Crystal & Space group & System & Functional & Remark & Result & experiment \\
\hline
monoclinic Ni$_5$S$_8$ & C2/m & - & GGA-PBE & - & volume per atom 16 Å³/atom & - \\
monoclinic GeSi$_2$O$_6$ & C2 & - & vdW-DF-cx & - & formation enthalpy -2.3 eV/atom & - \\
hexagonal Ni$_3$CuIn$_2$ & P$\bar{6}$m2 & P = 12 GPa & WC & - & density of states within about 0.2 eV of the Fermi energy 0.483 states/eV per atom & - \\
cubic La$_4$Fe$_7$Si$_6$ & Im$\bar{3}$m & - & GGA-PBE & - & formation enthalpy -0.3 eV/atom & - \\
triclinic Si$_6$Ge$_3$CSn$_2$ & P1 & (010) plane strained biaxially by +3%, remaining dimensions unchanged & PW91 & - & calculated band-gap energy 0.0 eV & - \\
tetragonal TlNaCl$_2$ & P4/mmm & - & GGA-PBEsol & doubtful: the cell is unstable against strain in DFT & stiffness matrix element C11 58.31 GPa; stiffness matrix element C12 9.10 GPa; stiffness matrix element C13 15.33 GPa; stiffness matrix element C33 67.45 GPa; stiffness matrix element C44 -7.91 GPa & - \\
monoclinic Hf$_2$V$_2$WMo & C2/m & - & r²SCAN & - & density of states within about 0.2 eV of the Fermi energy 1.101 states/eV per atom & - \\
lonsdaleite Si & - & - & EDIP (force field) & - & volume per atom 20 Å³/atom & Si (Fd-3m): volume 20.02 Å³/atom (diffraction) \\
tetragonal IrGa$_3$ & P4$_2$/mnm & - & GGA-PBEsol & - & formation enthalpy -0.4 eV/atom & formation enthalpy -165 kJ/mol, or -0.427 eV/atom (298 K, direct synthesis calorimetry) \\
tetragonal Sn$_3$Al & P4/mmm & using the In$_3$Al cell parameters & GGA-PBE & - & calculated band-gap energy 0.0 eV & - \\
Mn2InB2 & Cmmm & - & DFT-LDA & - & density of states within about 0.2 eV of the Fermi energy 0.752 states/eV per atom & - \\
YAlO3 & R32 & +2.4% uniaxial strain along [1-100], other dimensions held & HSE & - & calculated band-gap energy 5.7 eV & - \\